* BaCaIn₂Al₂Te₈ (space group #89), under biaxial strain of -3% in the (001) plane: PET-MAD-S 1.6 (machine-learned potential) volume 34.1 Å³/atom
* B11 TiCu: r2SCAN+D3(BJ) volume 13.8 Å³/atom; vs experimental value: volume = 14.22 Å³/atom (diffraction)
* Co₄PtAl₅ (space group #123), +1.12% shear deformation between [110] and [001]: HSE06 (remark: without LO-TO splitting) highest zone-center phonon frequency 443 cm-1
* Li₂RbPSe₂S₂ (space group #42): BLYP (remark: doubtful: it includes the strain energy of another functional's geometry) formation energy -0.92 eV/atom
* MgInAlSeS₃ (space group #1): r²SCAN volume 24.9 Å³/atom
* Ga₄Al₂N₃P₃ (space group #156): LDA calculated band gap 0.00 eV
* Rb₂NaInI₃Cl (space group #6): PET-MAD-S 1.6 (machine-learned potential) volume 40.7 Å³/atom
* Hf₂MoC₃ (space group #164): PET-OMat-S (machine-learned potential) elastic constant C44 202.1 GPa, Poisson's ratio (Hill average) 0.223, longitudinal speed of sound in a polycrystal 6.643 km/s, transverse speed of sound in a polycrystal 3.968 km/s, elastic Debye temperature 576.2 K
* K2ScCl5 (space group P4/mmm): WC (remark: doubtful) hole mass (harmonic mean over directions) 1.429 m_e
* zinc blende GaSb, +2.25% shear deformation between [110] and [001]: PBEsol energy relative to the unstrained cell 1.606 meV/atom, shear stress 0.845 GPa
* InAl₃N₂As₂ (space group #156): HSE06 volume 17.5 Å³/atom
* Ga2AlBAs4 (space group I-42m), on the lattice of Ga2AlBP4: r²SCAN calculated smallest direct gap 1.133 eV
* MgZn₂O₃ (space group #139), under biaxial strain of +0.75% in the (001) plane: PET-MAD-S 1.6 (machine-learned potential) volume 9.7 Å³/atom
* HfAu4Zn (space group Cmmm): PET-MAD-S 1.6 (machine-learned potential) volume 17.6 Å³/atom
* MgVSn (space group #129), under 4 GPa: HSE06 density of states within about 0.2 eV of the Fermi level 0.456 states/eV per atom
* LiCaAs (space group #187): PBEsol (remark: doubtful: the gap is so narrow that the bands may be inverted) mean electron effective mass 0.59 m_e